DFT results

| Compound | Space group | Functional | Result | measured |
|---|---|---|---|---|
| YYbH₃ | Fd-3m | r²SCAN | maximum local moment m_max 0.25 Bohr magnetons; magnetization 0.16 T; absolute value of the spin polarization at E_F 63 %; E(lowest non-FM order) − E(FM) 13.8 meV per magnetic atom | - |
| BeIrLu | I4₁md | r²SCAN | ρ 12.47 g cm⁻³; ΔE vs. competing phases 48 meV per atom; atomisation energy per atom 5.80 eV atom⁻¹; density of states at the Fermi level 0.39 per eV per atom | - |
| Zn₂PtCa | Cmcm | r²SCAN | ρ 8.06 g cm⁻³; ΔE vs. competing phases 25 meV per atom; atomisation energy per atom 3.33 eV atom⁻¹; density of states at the Fermi level 0.50 per eV per atom | - |
| Mo₆SnS₈ Chevrel phase | - | PBEsol, harmonic | PBEsol frequency of the lowest zone-center optical mode (imaginary given as negative) 29 1/cm; highest zone-centre vibrational frequency in PBEsol neglecting LO–TO splitting 440 1/cm; lowest phonon frequency at cell-doubling q-points (PBEsol, negative if imaginary) 22 1/cm; PBEsol frequency of the most unstable phonon mode (negative, or 0 if no mode is unstable) 0 1/cm; ω_max (PBEsol phonons) 440 1/cm; average phonon wavenumber in GGA-PBEsol 235 1/cm | - |
| CrO | P4₂/mmc | PBE+U | formation energy -2.03 eV atom⁻¹ | - |
| AlAu₄ | P2₁3 | r²SCAN | magnetic moment per atom 0.00 μ_B/atom | - |
| AlCuCs₂Cl₆ | I-42m | r2SCAN+rVV10 | formation energy -1.80 eV atom⁻¹ | - |
| FeMnBaAs₂ | Cccm | r²SCAN | formation energy -0.81 eV atom⁻¹ | - |
| MnO₂ | Pa-3 | r²SCAN | G 165 GPa; E 412 GPa | - |
| NaCdBr3 | R-3 | G0W0 with the Bethe-Salpeter equation (from r2SCAN) | energy of the lowest-lying direct excitonic state at the G₀W₀+BSE level 4.83 eV; theoretical E_b of the optical-gap exciton 0.55 eV | - |
| Pb₂SeO₄F₂ | C2/c | r2SCAN+rVV10 | volume per atom 14.9 Å³/atom | - |
| KLiIr2Te4 | P-3m1 | r²SCAN | ρ 7.79 g cm⁻³; atomisation energy per atom 3.85 eV atom⁻¹ | - |
| LuMnSi2 | I41/amd | r²SCAN | formation energy -0.59 eV atom⁻¹ | - |
| Mg₂BN₂H | Imm2 | r²SCAN | formation energy -0.84 eV atom⁻¹ | - |
| LiN₃ | C2/m | r2SCAN+rVV10 | magnetic moment per atom 0.00 μ_B/atom | - |
| CoCrO₅P | C2/c | PBE+U | volume per atom 11.2 Å³/atom | - |
| PdHgF₄ | I4/mcm | r²SCAN | magnetic moment per atom 0.00 μ_B/atom | - |
| Mo₃CsSe₃ | P6₃/m | r²SCAN | ρ 5.91 g cm⁻³; atomisation energy per atom 4.47 eV atom⁻¹ | density 6.15 g/cm³ (X-ray density) |
| Co₂Fe₄BP₂ | Amm2 | r²SCAN | ρ 7.43 g cm⁻³; ΔE vs. competing phases 67 meV per atom; atomisation energy per atom 4.87 eV atom⁻¹; density of states at the Fermi level 0.40 per eV per atom | - |
| PSI2Cl | Pnma | r2SCAN+D4 | volume per atom 36.2 Å³/atom | - |
| VBr3 | P-1 | HSE06 | theoretical band gap 2.30 eV | - |
| Co₃B | Pnma | PBE | maximum local moment m_max 1.25 Bohr magnetons; magnetization 1.11 T; absolute value of the spin polarization at E_F 59 %; E(lowest non-FM order) − E(FM) 81 meV per magnetic atom | ordered moment 1.116 μB (for Co, saturation magnetization), saturation moment per atom 0.833 μB (Fe3C type) |
| SnNi₂Zr₂ | P4/mbm | r²SCAN | G 66.9 GPa; E 174 GPa | - |
| LuSCl | Pmmn | r²SCAN | volume per atom 26.4 Å³/atom | - |